DFT results

[PBE+U] Gd6Pd7Cd (space group R-3): net moment = 3.15 μB per atom
[PET-OMAD-S (machine-learned potential)] Ba2CuInO3S (space group P4/nmm), +3% [110]/[001] shear strain: shear stress = 1.289 GPa
[HISS+SOC] Cd2HfZrN4 (space group P2/m), lattice parameters set to Mg2HfZrN4 values (remark: doubtful): hole mass (harmonic mean over directions) = 0.535 m_e
[PBEsol] CoNi12Li3 (space group P4/mmm): lowest optical phonon at the zone centre (negative if imaginary) = 83.32 cm⁻¹
[EAM (force field)] TaWMo2Co12 (space group P-6m2), (0001)-plane biaxial strain: +2%: energy relative to the unstrained cell = 9.870 meV/atom, mean in-plane stress, positive in tension = 6.194 GPa
[PBEsol] Ga4NAs3 (space group Cm): density of states within about 0.2 eV of the Fermi level = 0.061 states/eV per atom
[PET-OMAD-S (machine-learned potential)] In3Al3As4Sb2 (space group Cm): elastic Debye temperature = 252.2 K
[r2SCAN] Ga2Al5P4As3 (space group R3m), (10-10)-plane biaxial strain: +0.5% (remark: doubtful): mean electron mass = 0.35 electron masses
[HSE06] BeHgSiSe4 (space group I-4): calculated smallest direct gap = 2.219 eV
[rev-vdW-DF2] Bi2SSe2 (space group C2/m), external pressure of 0.5 GPa: mean electron mass = 0.17 electron masses
[LDA] Ti3Pd2PtGe2Si (space group Amm2): energy of formation = -0.85 eV per atom
[HISS] CaRuPb2O6 (space group R-3), R-3 configuration, 57% heteroatomic pairs: net moment = 0.20 μB per atom
[PET-OMAD-S (machine-learned potential)] BaIn2 (space group P6/mmm): bulk modulus = 28 GPa
[PBEsol] TiCr2VC2 (space group P6_3/mmc): volume = 10.4 Å³ per atom
[SevenNet-0 (machine-learned potential)] Co6Fe3Al2In (space group Immm): volume = 12.2 Å³ per atom
[r²SCAN+D3(BJ)] Mo2SSe3 (space group P3m1): calculated smallest direct gap = 1.214 eV
[PBE0] BaNiSe2O8 (space group R-3) (remark: doubtful: the result may have an error that comes from the set-up or the analysis): median energy of the optical transitions = 13.99 eV
[vdW-DF2] BaPb2Te3 (space group P-3m1) (remark: without LO-TO splitting): top optical phonon = 115 cm⁻¹
[PBEsol] Na2CoS2 (space group Ibam): bulk modulus = 39 GPa
[r2SCAN] BaSiSb2O8 (space group C2/m) (remark: doubtful): hole mass (harmonic mean over directions) = 2.251 m_e
[rev-vdW-DF2] Nb2MoWSe8 (space group Pm), (001)-plane biaxial strain: -2%: density of states within about 0.4 eV of the Fermi level = 0.451 states/eV per atom, energy relative to the unstrained cell = 11.05 meV/atom, mean in-plane stress, positive in tension = -4.187 GPa
[r2SCAN] Ca4NiO6 (space group R-3c) (remark: doubtful): hole mass (harmonic mean over directions) = 3.085 m_e
[rev-vdW-DF2] CO2-III (space group Cmce), external pressure of 4 GPa: volume = 11.7 Å³ per atom [measured: CO2 (Pa-3) at ambient pressure: volume = 14.82 Å³/atom (150 K, diffraction)]
[r2SCAN] CdNiOS (space group P4/nmm): energy of formation = -0.67 eV per atom